DFT results

Compound & Symmetry & System & Functional & Remark & Result & experiment \\
\hline
orthorhombic perovskite MgTiO$_{3}$ & No. 62 & - & mBEEF & - & calculated min. direct gap 2.933 eV & MgTiO3 (geikielite, R-3): band gap 3.7 eV \\
TiMoTaC$_{3}$ & No. 156 & at 8 GPa & r²SCAN & - & average volume per atom 10.3 Å3/atom & - \\
RhSnTe & P21/c & at 1 GPa & HSE06 & - & calculated min. direct gap 0.698 eV & - \\
In$_{3}$Se$_{2}$S & No. 156 & at 3 GPa & rev-vdW-DF2 & - & stiffness matrix element C33 71.64 GPa; stiffness matrix element C44 18.39 GPa; Poisson's ratio (Hill) 0.310 & - \\
ZrTi$_{2}$Si$_{2}$ & No. 127 & -2% uniaxial strain along [001] & OFR2 & - & calculated electronic band gap 0.00 eV & - \\
HfZrTaTe6 & Cm & - & r2SCAN+D3(BJ) & - & N(E) within ~0.2 eV of E$_{F}$ 0.426 states/eV per atom; Voigt–Reuss–Hill shear modulus 22.05 GPa; polycrystalline Young's modulus (Hill) 53.06 GPa; Poisson's ratio (Hill) 0.203 & - \\
Nb$_{2}$Mn$_{3}$Mo & No. 166 & - & PBEsol & - & aggregate shear-wave velocity V$_{S}$ 2.906 km/s; Debye temperature Θ$_{D}$ from the average sound velocity 404.8 K & - \\
Ti3Te4 & R-3 & +2% biaxial strain in the (0001) plane & r²SCAN & - & average volume per atom 29.2 Å3/atom & - \\
Cu$_{2}$HfTe$_{3}$ & No. 12 & -3.6% uniaxial strain along [100], other dimensions held & PBEsol & - & E$_{strained}$ − E$_{unstrained}$ 10.26 meV per atom; uniaxial stress (tension positive) -3.885 GPa & - \\
hexagonal WC & - & - & HSEsol & - & average volume per atom 10.1 Å3/atom & volume 10.38 Å³/atom (300 K, diffraction) \\
CaInSbSe & No. 160 & - & rMS-RPBEl & - & m$_{h}$* (harmonic average over directions) 0.160 m_0 & - \\
Ba$_{7}$Bi$_{3}$O$_{2}$ & No. 139 & - & r²SCAN & - & N(E) within ~0.4 eV of E$_{F}$ 0.462 states/eV per atom & - \\
Ca2Ti2SnO8 & C2/m & - & HSE06 & - & E$_{f}$ -2.89 eV per atom & - \\
β-tetrathiafulvalene (C$_{6}$H$_{4}$S$_{4}$) & - & - & HSE06+D3 & - & cell length a 8.057 angstrom; b-axis length 8.406 angstrom; c-axis lattice parameter 12.84 angstrom; ρ 1.622 g/cm3; ⟨d$_{NN}$⟩ 1.305 angstrom; minimum distance from S to its nearest neighbors 1.729 angstrom & a = 8.31, b = 12.78, c = 7.958 Å (100 K, X-ray diffraction, on the paper's own axes) \\
Ag$_{3}$Bi$_{2}$ & No. 12 & - & r²SCAN & - & ρ 10.52 g/cm3; ⟨d$_{NN}$⟩ 2.874 angstrom; cell length a 9.951 angstrom; b-axis length 5.703 angstrom; c-axis lattice parameter 4.636 angstrom; avg. NN distance at the Bi site (13 neighbors) 3.364 angstrom & - \\
Ba3Ni2O6 & I4/mmm & -2.4% biaxial strain in the (100) plane & HLE17 & - & N(E) within ~0.4 eV of E$_{F}$ 0.527 states/eV per atom; spin polarization near E$_{F}$ 29.04 %; maximum atom-resolved spin moment 0.931 Bohr magnetons & - \\
Co$_{4}$Ga$_{3}$Al & No. 166 & at 1.5 GPa & HSE06 & - & average volume per atom 11.3 Å3/atom & - \\
VSiP & No. 129 & - & GAM & without LO-TO splitting & highest optical phonon frequency at Γ 672 cm^-1 & - \\
Hg$_{3}$ZnS$_{4}$ & No. 38 & Ima2 order & PET-OMat-S (machine-learned potential) & - & E$_{f}$ -0.28 eV per atom & - \\
MnPd$_{5}$Ni$_{6}$ & No. 25 & - & r²SCAN & - & magnetization M 0.83 Bohr magnetons per atom & - \\
TaSe$_{2}$ & No. 166 & +2.4% uniaxial strain along [1-100], other dimensions held & r2SCAN+D3(BJ) & - & ⟨d$_{NN}$⟩ 2.596 angstrom; minimum distance from Ta to its nearest neighbors 2.596 angstrom; d$_{max}$ from Ta to its first coordination shell 2.606 angstrom & - \\
AgGa$_{6}$Sn & No. 123 & - & PBEsol & - & average volume per atom 18.7 Å3/atom & - \\
Pt$_{2}$Ni$_{3}$In$_{4}$ & No. 156 & - & r2SCAN+rVV10 & - & average volume per atom 17.3 Å3/atom & - \\
Ca$_{2}$NiO$_{3}$F & No. 129 & - & PBEsol & - & bulk modulus 130 GPa & - \\
In$_{2}$TeS & No. 46 & -1.2% biaxial strain in the (001) plane & PET-OMat-S (machine-learned potential) & - & E$_{strained}$ − E$_{unstrained}$ 1.116 meV per atom; mean biaxial stress (tension positive) -0.491 GPa & - \\
Fe$_{5}$B$_{2}$Si & No. 140 & - & BEEF-vdW & - & N(E) within ~0.4 eV of E$_{F}$ 0.846 states/eV per atom; spin polarization near E$_{F}$ -42.07 %; maximum atom-resolved spin moment 2.046 Bohr magnetons & - \\
Sn$_{5}$CdTe$_{6}$ & No. 12 & - & PET-OMat-S (machine-learned potential) & - & average volume per atom 32.2 Å3/atom & - \\
TiAu$_{6}$Sn & No. 12 & - & r²SCAN & - & cell length a 9.107 angstrom; b-axis length 4.182 angstrom; c-axis lattice parameter 8.433 angstrom; ρ 15.54 g/cm3; ⟨d$_{NN}$⟩ 2.859 angstrom; conventional unit cell angle β 116.2 ° & - \\
W$_{2}$MoS$_{4}$Te$_{2}$ & No. 8 & +1% uniaxial strain along [010] & r2SCAN+D3(BJ) & - & average volume per atom 20.5 Å3/atom & - \\
TiHfCN & No. 160 & - & HSE06 & - & calculated electronic band gap 0.00 eV & - \\
NbSn$_{3}$S$_{2}$Se$_{6}$ & No. 10 & - & r2SCAN+rVV10 & - & cell length a 6.106 angstrom; b-axis length 3.697 angstrom; c-axis lattice parameter 13.28 angstrom; ρ 5.468 g/cm3; ⟨d$_{NN}$⟩ 2.608 angstrom; conventional unit cell angle β 90.11 ° & - \\
BeHgC2N4 & C222 & - & HSE12 & - & calculated min. direct gap 4.091 eV & - \\